Simulation summary

formula & space group & system & theory & remark & result & lab value \\
\hline
SnSe₂ & - & 2D slab, +1.2% biaxial strain in its plane & DFT (LDA) & without LO-TO splitting & highest zone-center phonon 257 cm-1 & - \\
WTaS₄ & P2/m & - & PBE+D3(BJ) & - & density 7.682 g/cm³; mean distance to the nearest neighbour 2.433 Å; lattice constant a 5.632 Å; lattice constant b 3.259 Å; lattice constant c 5.806 Å; β of the conventional cell 90.26 ° & - \\
AsMn₂SbO₆ & R3m & - & MACE-MPA-0 (machine-learned potential) & - & lowest optical phonon at the zone centre (negative if imaginary) -210.2 cm⁻¹ & - \\
MnPS3 & - & sheet & DFT-r2SCAN & - & largest spin moment on one atom 3.475 μB & - \\
Mg3Bi2 & Pn-3m & - & PET-OMAD-S (machine-learned potential) & - & lowest optical phonon at the zone centre (negative if imaginary) -42.03 cm⁻¹ & - \\
ZnMgO₂ & C2/m & -1.2% uniaxial strain along [100] & HSE06@PBE & - & calculated smallest direct gap 4.381 eV & ZnMgO2 (alloy, P63mc): band gap = 4.5 eV (film) \\
VTmO₄ & I4₁/amd & -2% uniaxial strain along [110] & PET-OMat-S (machine-learned potential) & - & energy relative to the unstrained cell 1.244 meV/atom; uniaxial stress, positive in tension -1.503 GPa & - \\
SnSi5C6 & P3m1 & - & DFT-PBEsol & - & volume 11.3 Å³/atom & - \\
RbSbCrO₄ & R-3 & - & PBE+U & - & magnetic moment 0.43 μB/atom & - \\
In2YAlN4 & P3m1 & - & DFT-PBE & - & density 5.461 g/cm³; mean distance to the nearest neighbour 2.085 Å; lattice constant a 3.530 Å; lattice constant c 11.31 Å; mean distance from the Y site to its 4 nearest neighbours 2.210 Å & - \\
FeSi & F-43m & - & WC & - & magnetic moment 0.65 μB/atom & FeSi (phase not stated): saturation moment per atom = 0.1 μB (5 K, disordered alloy, per Fe atom, magnetisation measurements) \\
clausthalite (PbSe) & - & - & GW (G₀W₀@PBE) & - & calculated smallest direct gap 0.365 eV & smallest direct gap = 0.29 eV (rocksalt, 300 K, direct) \\
TiO2(B) & C2/m & - & GFN1-xTB (tight binding) & - & volume 10.6 Å³/atom & TiO2 (P42/mnm): volume = 10.40 Å³/atom (diffraction) \\
HfZrN₂ & P4/mmm & - & DFT-PBEsol & - & bulk modulus 281 GPa & - \\
FeNi3B2 & Fmm2 & +1% uniaxial strain along [010] & DFT (LDA) & not the ground state & density of states within about 0.2 eV of the Fermi level 0.812 states/eV per atom; spin polarisation near the Fermi level -22.80 %; largest spin moment on one atom 1.418 μB & - \\
CdLi₂SiSe₄ & I-4 & -1.2% biaxial strain in the (001) plane & DFT-PBEsol & - & volume 23.8 Å³/atom & - \\
Al₂GaB₃Sb₆ & P3m1 & - & DFT-PBEsol & - & formation energy 0.31 eV/atom & - \\
CdI2-type PtSe₂ & - & - & PBE+D3(BJ) & - & density of states within about 0.2 eV of the Fermi level 0.246 states/eV per atom; shear modulus (Hill average) 44.38 GPa; Young's modulus (Hill average) 110.5 GPa; elastic constant C11 192.5 GPa; elastic constant C12 62.18 GPa; elastic constant C13 44.26 GPa & - \\
PbSiGe₂ & P3m1 & - & DFT-PBE & doubtful: it includes the strain energy of another functional's geometry & formation energy 0.29 eV/atom & - \\
InSc₃N₄ & C2/m & +2% biaxial strain in the (001) plane & DFT (LDA) & - & volume 11.6 Å³/atom & - \\
VWMo2S8 & P-6m2 & on the lattice of TaWMo2S8 & DFT (LDA) & - & magnetic moment 0.03 μB/atom & - \\
Ga₂Ca & R-3m & on the lattice of CaSi2 & DFT-PBEsol & - & mean distance to the nearest neighbour 2.669 Å; mean distance from the Ga site to its 3 nearest neighbours 2.515 Å & - \\
zinc-blende SnC & - & - & PET-MAD-S 1.6 (machine-learned potential) & doubtful: it includes the strain energy of another functional's geometry & energy relative to the Imm2 structure -299.1 meV/atom & - \\
SnSiO₄ & Cmmm & -0.8% uniaxial strain along [100] & GW (G₀W₀@PBE) & - & calculated band gap 4.22 eV & - \\
BiSc₂O₄Br & P4/mmm & - & MACE-MPA-0 (machine-learned potential) & - & lowest optical phonon at the zone centre (negative if imaginary) 27.78 cm⁻¹ & - \\
InScN₂ & R-3m & - & PW91 & - & electron effective mass 0.72 m_e & - \\
SnPdNiAu & P3m1 & +1.2% biaxial strain in the (11-20) plane & PET-MAD-S 1.6 (machine-learned potential) & - & volume 18.3 Å³/atom & - \\
Ni₂LuB₂C & I4/mmm & +1.5% biaxial strain in the (001) plane & DFT-PBEsol & - & volume 10.4 Å³/atom & - \\
SrPbZr2O6 & P4/mmm & - & DFT-PBEsol & doubtful & electron effective mass 0.83 m_e & - \\
Cd2ZnS2Se & P3m1 & +3.6% uniaxial strain along [11-20] & SevenNet-0 (machine-learned potential) & - & energy relative to the unstrained cell 4.541 meV/atom; uniaxial stress, positive in tension 1.620 GPa & - \\
BaSrHfTiO6 & P4/mmm & - & DFT-PBEsol & - & formation energy -3.31 eV/atom & - \\
Nb₃Ta₂P₅ & C2/m & - & SevenNet-l3i5 (machine-learned potential) & - & lowest optical phonon at the zone centre (negative if imaginary) -74.18 cm⁻¹ & - \\